Computed values

Crystal; Symmetry; Case; Method; Theoretical bandgap energy [eV]; expt.
B3 AlAs; -; start: r²SCAN; GW (G0W0 from r2SCAN); 2.44; band gap 2.13 eV (zincblende, 300 K, indirect)
SiSe2; P-3m1; -; rev-vdW-DF2; 0.32; SiSe2 (phase not stated): band gap 2.4 eV
skippenite (Bi2TeSe2); R-3m; -; hybrid DFT (HSE06); 1.25; Bi2TeSe2 (alloy, R-3m): band gap 0.25 eV (ARPES at 10-80 K)
Ag2MgGeS4; I-4; -; r2SCAN+rVV10; 1.72; -